{"formula": "Mg2Hg2Se3Te", "sg": "R3m", "xc": "DFT (PBEsol)", "calculated VBM–CBM gap [eV]": 0.00}
{"formula": "Ca4Cu8SiGeAs6", "sg": "I-42m", "xc": "hybrid DFT (HSE06)", "calculated VBM–CBM gap [eV]": 0.00}
{"formula": "Sn3Ge6C", "sg": "R3m", "xc": "DFT (r2SCAN)", "calculated VBM–CBM gap [eV]": 0.00}
{"formula": "y-O7Si2Y2", "case": "under biaxial strain of -1% in the (010) plane", "xc": "DFT (r2SCAN)", "calculated VBM–CBM gap [eV]": 6.02}
{"formula": "Al3Ga5SSe7", "sg": "P3m1", "case": "[11-20]–[0001] shear strain: +1.5%", "xc": "HSE06+D3(BJ)", "calculated VBM–CBM gap [eV]": 1.73}
{"formula": "BaPb2Te3", "sg": "P-3m1", "case": "under biaxial strain of -1% in the (0001) plane", "xc": "DFT (r2SCAN)", "calculated VBM–CBM gap [eV]": 1.64}
{"formula": "RhCo2Ir2Al5", "sg": "P4/mmm", "xc": "PBEsol+DMFT", "calculated VBM–CBM gap [eV]": 0.00}
{"formula": "C10H10Cl2CdN6O2", "sg": "P-1", "case": "under biaxial strain of +1.2% in the (001) plane", "xc": "r²SCANh", "calculated VBM–CBM gap [eV]": 3.70}
{"formula": "CaCdNb4O12", "sg": "C2/m", "case": "-1.5% strain applied along the [010] axis", "xc": "DFT (PBEsol)", "calculated VBM–CBM gap [eV]": 3.21}
{"formula": "Sb2S3", "sg": "R-3c", "xc": "hybrid DFT (HSE06)", "remark": "doubtful: it relaxed to a cell whose proportions differ from the given one's by over 8%", "calculated VBM–CBM gap [eV]": 1.94, "expt.": "Sb2S3 (orthorhombic, Pnma): band gap = 1.7 eV (300 K)"}
{"formula": "Rb2LaReN4", "sg": "I-4", "case": "at 1 GPa", "xc": "HSE12s", "calculated VBM–CBM gap [eV]": 2.90}
{"formula": "C4H20Cl6Ir2O6", "sg": "P-1", "case": "-1.5% strain applied along the [100] axis", "xc": "HSE06+D3", "calculated VBM–CBM gap [eV]": 3.72}
{"formula": "Bi2Hf2NiRu", "sg": "I-42d", "xc": "hybrid DFT (HSE06)", "calculated VBM–CBM gap [eV]": 0.63}
{"formula": "BaCl4Sn", "sg": "P4/mmm", "xc": "GW (G₀W₀@HSE06)", "calculated VBM–CBM gap [eV]": 4.56}
{"formula": "Al5GaPN2Sb3", "sg": "Cm", "xc": "DFT (PBEsol)", "calculated VBM–CBM gap [eV]": 0.00}
{"formula": "S4SnW", "sg": "Pmmn", "xc": "r²SCAN-L", "calculated VBM–CBM gap [eV]": 0.00}
{"formula": "Au3BiTe4", "sg": "I4/mmm", "case": "on the lattice of In3BiTe4", "xc": "hybrid DFT (HSE06)", "calculated VBM–CBM gap [eV]": 0.00}
{"formula": "BaCrO4", "sg": "I41/a", "case": "at 10 GPa", "xc": "DFT-LDA", "calculated VBM–CBM gap [eV]": 2.67, "expt.": "BaCrO4 (Pnma) at ambient pressure: band gap = 2.63 eV (powder, UV-visible diffuse reflectance)"}
{"formula": "Ba4Br2C2ClIN4", "sg": "P1", "xc": "B3LYP", "calculated VBM–CBM gap [eV]": 5.25}
{"formula": "pyrite-type O2Pt", "case": "(111) in-plane biaxial strain of +2.4%, no out-of-plane cell relaxation", "xc": "mBEEF", "calculated VBM–CBM gap [eV]": 0.00, "expt.": "O2Pt (P-3m1): band gap = 1.3 eV (film, optical)"}
{"formula": "LiMnO4", "sg": "Cmcm", "xc": "TPSS", "calculated VBM–CBM gap [eV]": 1.76}
{"formula": "HgF", "sg": "I4/mmm", "xc": "r²SCAN+D3(BJ)", "remark": "doubtful", "calculated VBM–CBM gap [eV]": 1.49}
{"formula": "VPt3", "sg": "Pm-3m", "xc": "r²SCAN-L", "calculated VBM–CBM gap [eV]": 0.00}
{"formula": "Cu2NiSn", "sg": "P4/mmm", "xc": "hybrid DFT (HSE06)", "calculated VBM–CBM gap [eV]": 0.00}
{"formula": "Ca2MgAg4In3", "sg": "P-4m2", "xc": "hybrid DFT (HSE06)", "calculated VBM–CBM gap [eV]": 0.00}
{"formula": "MgLi2SnSe4", "sg": "I-4", "xc": "hybrid DFT (HSE06)", "calculated VBM–CBM gap [eV]": 2.82, "expt.": "MgLi2SnSe4 (orthorhombic diamond-like, Pmn21): band gap = 2.62 eV (powder, 300 K, UV-vis-NIR diffuse reflectance)"}
{"formula": "Pb2CdBeSe4", "sg": "P3m1", "xc": "hybrid DFT (HSE06)", "calculated VBM–CBM gap [eV]": 1.11}
{"formula": "Cu3Ta13", "sg": "Amm2", "xc": "HISS", "calculated VBM–CBM gap [eV]": 0.00}
{"formula": "Cu3PSe4", "sg": "I-42m", "xc": "vdW-DF", "calculated VBM–CBM gap [eV]": 0.00, "expt.": "Cu3PSe4 (Pmn21): band gap = 1.35 eV (optical band gap)"}
{"formula": "FeGaTi2", "sg": "F-43m", "case": "with the lattice vectors of Mn2FeGa", "xc": "PBEsol+SOC", "calculated VBM–CBM gap [eV]": 0.00}
{"formula": "Ge11Si2Sn", "sg": "R3m", "case": "at a pressure of 4 GPa", "xc": "DFT (PBEsol)", "calculated VBM–CBM gap [eV]": 0.00}
{"formula": "C2PbSeTi4", "sg": "P-6m2", "case": "with the lattice vectors of Zr4PbC2Se", "xc": "hybrid DFT (HSE06)", "calculated VBM–CBM gap [eV]": 0.00}